Calculated properties

r2SCAN predicts that Ba$_4$PdO$_6$ (R$\bar{3}$c) ((10$\bar{1}$0) in-plane biaxial strain of +2.4%) has a volume of 17.9 Å³/atom.
When GeTe (Fm-3m) is measured, the density is 6.14 g/cm³ (halite) and a = 6 Å (cubic rock-salt). r2SCAN predicts that cubic GeTe has a density of 6.244 g/cm³, a mean distance to the nearest neighbour of 2.986 Å, a lattice constant a of 5.972 Å and a mean distance from the Te site to its 6 nearest neighbours of 2.986 Å.
PBE gives Al$_4$AsSb$_3$ (Cm) (biaxially strained by +1.5% in the (010) plane, cell otherwise fixed) a hole mass (harmonic mean over directions) of 0.154 m_e, an energy relative to the unstrained cell of 5.137 meV/atom and a mean in-plane stress, positive in tension of 1.832 GPa.
LDA predicts that MoSTe (P3m1) has a density of states within about 0.4 eV of the Fermi level of 0.112 states/eV per atom.
PBE+D3(BJ) predicts that Cd2In2O5 (P-3m1) (on the lattice of Cd2Au2O5) (remark: doubtful: the gap is so narrow that the bands may be crossed or inverted) has a computed smallest direct gap of 0.398 eV.
PBEsol predicts that cubic perovskite SrTiO$_3$ (+2% strain along [110], no Poisson relaxation) has a lowest optical phonon at the zone centre (negative if imaginary) of -149.6 cm⁻¹.
HSE06@PBE predicts that Ge3Si3N8 (R-3m) (+1% biaxial strain in the (0001) plane) has a computed band gap of 2.78 eV.
PBE predicts that a sheet of W2Se3Te (+0.75% uniaxial strain in its plane, at right angles to a shortest lattice vector) has a transverse strain in the plane of -0.133 %.
PBE predicts that CaPbTi2O6 (Amm2) has a computed smallest direct gap of 2.521 eV.
PBE+D3(BJ) predicts that zinc-blende ZnS (F-43m) (+1% uniaxial strain along [110]) has an energy relative to the unstrained cell of 0.526 meV/atom and a uniaxial stress, positive in tension of 0.904 GPa.
HSE06@PBE gives PbCaHf$_2$O$_6$ (P4/mmm) a computed smallest direct gap of 4.698 eV.
PBE gives hcp Pt (P6$_3$/mmc) a density of states within about 0.2 eV of the Fermi level of 1.836 states/eV per atom.
Measurements on GeSe (gamma, hexagonal layered, P63mc) find a highest zone-centre phonon of 269 cm⁻¹ (Raman spectroscopy). r2SCAN gives rhombohedral GeSe (R3m) (remark: without LO-TO splitting) a highest zone-center phonon frequency of 187 cm-1.
LDA predicts that InGa$_3$Se$_2$S$_2$ (P3m1) (under uniaxial strain of +1.5% in the [1$\bar{1}$00] direction) has a computed smallest direct gap of 0.736 eV.
SevenNet-0 (machine-learned potential) gives CdHgSeTe (Pmm2) (+3.6% [001]/[010] shear strain) an energy relative to the unstrained cell of 1.824 meV/atom and a shear stress of 0.491 GPa.
SCAN predicts that Sr2HfRuO6 (I4/m, no. 87) has a density of states within about 0.2 eV of the Fermi level of 0.270 states/eV per atom, a spin polarisation near the Fermi level of -100 % and a largest spin moment on one atom of 1.445 μB.
PBEsol predicts that Pb2ZrTiO6 (Amm2) has a volume of 13.5 Å³/atom.
r2SCAN+SOC predicts that a sheet of TiSe2 (remark: without LO-TO splitting) has a highest zone-center phonon frequency of 309 cm-1.
PBEsol gives B2 VMn (+3.6% [001]/[110] shear strain) (remark: doubtful) a density of states within about 0.2 eV of the Fermi level of 0.360 states/eV per atom.
GFN1-xTB (tight binding) gives In4P3Sb (Amm2) a lowest optical phonon at the zone centre (negative if imaginary) of -31.68 cm⁻¹.
SevenNet-0 (machine-learned potential) gives SnGeO$_4$ (Cmmm) (+1.5% [010]/[001] shear strain) an energy relative to the unstrained cell of 0.525 meV/atom and a shear stress of 1.006 GPa.
PBE gives an isolated sheet of ZrSnS$_4$ (uniaxially strained in-plane by +2%, normal to a shortest lattice vector, remaining dimensions unchanged) a mean distance to the nearest neighbour of 2.571 Å, a height between the outermost atoms of 2.896 Å, a shortest distance from S to its first shell of neighbours of 2.568 Å and a longest distance from S to its first shell of neighbours of 2.672 Å.
PW91 predicts that ScRh6C2S2 (Pm) (+3% biaxial strain in the (100) plane) has a computed band gap of 0.00 eV.
LDA gives K$_2$SiF$_6$ (Fm$\bar{3}$m) ((111) in-plane biaxial strain of -0.5%) a static dielectric constant of 4.8.